Within optB88-vdW, hafnium ditelluride (P3̄m1, #164) is found to have a volume per atom of 32 Å³/atom.
praseodymium nitride (Fm3̄m, #225) was studied in MACE-MPA-0 (machine-learned potential), where its volume per atom equals 18 Å³/atom. Measurements on it find a volume of 18.63 Å³/atom (diffraction).
Cs2AgYF6 (P4/mmm) (P4/mmm order with 67% unlike pairs) was studied in DFT-PBE, where its volume per atom equals 21 Å³/atom.
LaCuSTe (P2₁/c, #14) (+1.5% biaxial strain in the (010) plane) was studied in DFT-PBEsol, where its volume per atom equals 23 Å³/atom. Experimentally, unstrained LaCuSTe (P21/c) has a volume of 23.46 Å³/atom (153 K, diffraction).
In₂GaP₃ (P3m1, #156) was studied in DFT-r2SCAN, where its volume per atom equals 24 Å³/atom.
Within DFT-PBEsol, CoNi (R3̄m, #166) is found to have a volume per atom of 10 Å³/atom.
Within r2SCAN+D3(BJ), Hf₂TiSe₄Te₂ (P3m1, #156) (+0.8% biaxial strain in the (0001) plane) is found to have a volume per atom of 26 Å³/atom.
Zr5CP4 (R-3m) (at 6 GPa) was studied in DFT-PBEsol, where its volume per atom equals 16 Å³/atom.
MnRh (Pm3̄m, #221) was studied in DFT-PBE, where its volume per atom equals 14 Å³/atom. Experimentally, it has a volume of 14.10 Å³/atom (diffraction).
Within DFT-PBE, Ta₂Ge (P3̄m1, #164) is found to have a volume per atom of 18 Å³/atom.
Within PET-OMat-S+D3(BJ) (machine-learned potential), HgZn₃S₃Se (P3m1, #156) is found to have a volume per atom of 22 Å³/atom.
MgPb4SSe4 (I4mm) was studied in MACE-MPA-0 (machine-learned potential), where its volume per atom equals 28 Å³/atom.
Within LAK, GeSnO₃ (Pm3̄m, #221) is found to have a volume per atom of 13 Å³/atom.
Within DFT-r2SCAN, SnO2 (P42/nmc) is found to have a volume per atom of 11 Å³/atom. Experiment gives SnO2 (P42/mnm) a volume of 11.92 Å³/atom (diffraction).
CGeSi (Imma) was studied in RPBE, where its volume per atom equals 16 Å³/atom.
FeMn2CGa (P4/mmm) was studied in PET-OMat-S (machine-learned potential), where its volume per atom equals 11 Å³/atom.
CoPt₃Ge₄ (Pm, #6) (+2.25% biaxial strain in the (001) plane) was studied in DFT-r2SCAN, where its volume per atom equals 16 Å³/atom.
Within DFT-PBEsol, SrCaRu₂O₆ (I4̄2m, #121) (+3% biaxial strain in the (001) plane) is found to have a volume per atom of 12 Å³/atom.
PbSn₄S₅ (I4/mmm, #139) (-1.5% biaxial strain in the (001) plane) was studied in PET-OMAD-S (machine-learned potential), where its volume per atom equals 23 Å³/atom.
sodium zinc fluoride (Pnma, #62) (-3% biaxial strain in the (001) plane) was studied in DFT-PBEsol, where its volume per atom equals 11 Å³/atom. As measured, unstrained NaZnF3 (Pnma) has a volume of 11.72 Å³/atom (293 K, diffraction).
Within PBE+U, Ag4FeCo3O8 (R-3m) is found to have a volume per atom of 11 Å³/atom.
B₂NP (R3m, #160) (+1% biaxial strain in the (0001) plane) was studied in PET-MAD-S 1.6 (machine-learned potential), where its volume per atom equals 9 Å³/atom.
rock-salt SrSe (Fm-3m) was studied in PBE+D3(BJ), where its volume per atom equals 30 Å³/atom. When SrSe (Fm-3m) is measured, the volume is 30.23 Å³/atom (diffraction).
Within PBE+D3(BJ), 1T-platinum diselenide (at 1 GPa) is found to have a volume per atom of 19 Å³/atom. In the lab, PtSe2 (P-3m1) at ambient pressure shows a volume of 20.18 Å³/atom (diffraction).
iron carbide (Pnma, #62) (-0.75% biaxial strain in the (100) plane) was studied in MACE-MPA-0 (machine-learned potential), where its volume per atom equals 9 Å³/atom. Experiment gives unstrained Fe3C (Pnma) a volume of 9.66 Å³/atom (40 K, diffraction).
Ca₂Co₁₂As₇ (P3̄, #147) was studied in DFT-PBE, where its volume per atom equals 14 Å³/atom.
Within PET-OMat-S (machine-learned potential), CuAg₃Cl₄ (P4̄3m, #215) is found to have a volume per atom of 25 Å³/atom.
Within DFT-PBEsol, Ta₃SiC₄ (P4̄3m, #215) (+1% uniaxial strain along [001]) is found to have a volume per atom of 13 Å³/atom.
CdZnS₂ (P3m1, #156) (+3% uniaxial strain along [11-20]) was studied in Stillinger-Weber (force field), where its volume per atom equals 22 Å³/atom.
rutile tungsten dioxide (P4₂/mnm, #136) was studied in DFT-PBE, where its volume per atom equals 11 Å³/atom. In experiments on WO2 (P21/c), the volume is 11.09 Å³/atom (diffraction).
MnFe₃ (Pmm2, #25) (+1.6% biaxial strain in the (010) plane) was studied in DFT-r2SCAN, where its volume per atom equals 10 Å³/atom.
IrNi₂Cu (P4/mmm, #123) was studied in DFT-PBE, where its volume per atom equals 12 Å³/atom.